Simulation summary

compound & space group & case & functional & remark & result & measured \\
\hline
Al$_4$AsPS$_3$ & P$\bar{6}$m2 & - & PBE+D3 & - & D(E) averaged from about 0.4 eV below to about 0.4 eV above E$_F$ 0.156 states/eV per atom & - \\
InBAs2 & R3m & - & DFT-LDA & - & lattice parameter along the a axis 3.771 Å; unit-cell parameter c 19.44 Å; theoretical density 5.731 g/cc; mean distance to the closest neighbouring atom 2.208 Å; minimum interatomic distance 2.032 Å & - \\
sphalerite ZnTe(110) surface & - & 8.7-Å-thick slab & PET-OMat-S+D3(BJ) (machine-learned potential) & - & surface energy γ 0.45 J/m² & surface energy 0.56 J/m² ((110) face, fracture energy, fracture experiments) \\
In3Ga2P3As2 & Imm2 & (010) surface, 8.2 Å film & GGA-PBEsol & - & mean distance to the closest neighbouring atom 2.458 Å; film thickness t from the outermost nuclear positions 6.943 Å; minimum interatomic distance 2.333 Å & - \\
Sc₂OSSe & P6₃mc, No. 186 & Ca_Sc defect (3-fold site), 8.33% Ca & GGA-PBEsol & - & lattice parameter along the a axis 3.549 Å; unit-cell parameter c 16.44 Å; average bond length at the dopant site (3 nearest neighbors) 2.281 Å; ΔV$_{atom}$/V$_{atom}$ 3.266 % & - \\
delta-AuSn(11$\bar{2}$0) surface & P6$_3$/mmc & 6.5-Å-thick slab & GGA-PBEsol & - & surface energy γ 0.83 J/m² & - \\
rhombohedral MoS$_2$ & - & 2D sheet, 2-layer & GGA-PBEsol & doubtful & VBM depth below vacuum 5.42 eV & MoS2 (2H monolayer, P63/mmc): ionisation energy 6.02 eV (monolayer, UPS) \\
Ge5Si & Cm & neutral Ge vacancy (next to 4 Ge), 30-atom cell, Si-rich & GGA-PBEsol & - & ΔE$_f$ 2.62 eV & - \\
TiZr5N6 & P-6m2 & - & TPSS & - & D(E) averaged from about 0.4 eV below to about 0.4 eV above E$_F$ 0.298 states/eV per atom & - \\
CsRbAgBiBr$_6$ & P4mm & - & GGA-PBEsol & - & theoretical density 4.705 g/cc; mean distance to the closest neighbouring atom 2.963 Å; lattice parameter along the a axis 5.600 Å; unit-cell parameter c 11.42 Å; mean Cs–neighbor distance (17 nearest neighbors) 4.149 Å; mean Rb–neighbor distance (17 nearest neighbors) 4.195 Å & - \\
ScAlO3 & C2/m & - & GGA-PBE & - & cell volume per atom 11.5 Å^3/atom & ScAlO3 (Pnma): volume 9.30 Å³/atom (283 K, diffraction) \\
orthorhombic CaTiO3 & Pnma & (001) surface, 5.3 Å film & GGA-PBEsol & - & VBM depth below vacuum 6.07 eV & - \\
ZrNbCN & P4/mmm & at a (001) biaxial strain of +3.6%, indices referred to the ordered structure's axes & GGA-PBEsol & - & lattice parameter along the a axis 3.290 Å; unit-cell parameter c 4.476 Å & - \\
ordered Ge$_{0.0625}$Si$_{0.9375}$ & Cm & neutral V$_{\mathrm{Si}}$ (site 7 of 15), 48-atom host supercell & HSE & - & largest atomic spin magnetic moment 0.211 Bohr magnetons & - \\
B1 CsI(110) surface & - & 13.5-Å-thick slab & HSE06@PBE & - & electron affinity (EA) 1.39 eV & CsI (Pm-3m): electron affinity 0.1 eV \\
4H-SiC & - & - & GFN1-xTB (tight binding) & - & calculated bandgap 2.42 eV & band gap 3.26 eV (4H, below 5 K) \\